r²SCAN gives a (101) slab of weberite-type La3TaO7 (a different cut) (remark: may be polar) a specific surface energy of 1.14 J/m².
Experiment gives TiO2 (P42/mnm) an electronic permittivity of 7 (rutile, single crystal, direction not clearly stated). r²SCAN gives rutile titanium dioxide an ε∞ of 7.00.
r²SCAN gives Lu3MnPd4 (Im-3m, no. 229) a formation enthalpy of -0.80 eV/atom.
phonons at Γ and the response to a field (r2SCAN) gives K6MgO4 (P63mc, no. 186) a static relative permittivity supplied to AMSET of 8.6 and an effective phonon energy for polar optical scattering of 44 meV.
r2SCAN+rVV10 gives Rb3Al4SbBr12 (I23, no. 197) a calculated Eg of 4.22 eV.
r2SCAN+rVV10 gives Li5Ir2PdPt2 (P-6m2, no. 187) (wavelength: 633, thickness: 10) a yellowness (b*) of -5, a chroma C* of 5, a solar absorptance αs (flat surface) of 38 %, a visible light transmittance of a film 10 nm thick of 35 %, a width of the spectral range with hyperbolic behavior of 0.74 eV and a difference in %R between polarizations (λ = 633 nm) of 32 points.
When V2O5 (Pmmn) is measured, the smallest direct gap is 2.3 eV (powder, diffuse reflectance). HSE06 predicts that V2O5 (P4/nmm) has a calculated smallest valence-to-conduction band separation at the same k-point of 2.36 eV.
PBEsol, harmonic predicts that NaBaLaCl6 (P3) has a lowest zone-centre optic phonon wavenumber calculated with PBEsol (negative when imaginary) of 64 1/cm, a PBEsol wavenumber of the highest mode at q = 0 with no LO-TO correction of 227 1/cm, a min ωph(q) over cell-doubling q (PBEsol, < 0 if imaginary) of 39 1/cm, a PBEsol minimum phonon frequency ω_min (negative if imaginary, otherwise set to 0) of 0 1/cm, an ω_max (PBEsol phonons) of 238 1/cm and a centroid of the PBEsol phonon density of states of 138 1/cm.
HSE06+D3 predicts that In(NH3)2HF2 (C2/m) has a calculated Eg of 4.90 eV.
r2SCAN+rVV10 predicts that NaBeAs (P63/mmc) has an ε(0) of 10.8.
r²SCAN predicts that cubic CaAuBi has a Fermi velocity of 5.72 10⁵ m/s.
r²SCAN predicts that KBiTe2 (R-3m, no. 166) has a conduction-band effective mass of 0.19 m0.